Lattice constant a: theory against experiment

2H-LiNbS2. In the lab it is 3.331 Å. Calculations give 3.37 Å with PBE, 3.329 Å with PBEsol and 3.367 Å with r²SCAN.

Tm2Mn2O7 (Fd-3m). Measurements give 9.85 Å (30 K, neutron powder diffraction), 9.847 Å (powder, X-ray diffraction) and 9.852 Å. Calculations give 9.938 Å with PBE+U.

rock-salt NpS. Experiment gives 5.527 Å (NaCl type, 298 K) and 5.532 Å (NaCl type). Calculations give 5.414 Å with PBEsol.

CrN2 (P63/mmc). Experiment gives 2.747 Å (synchrotron X-ray diffraction at 0.1 MPa). Calculations give 2.714 Å with r²SCAN.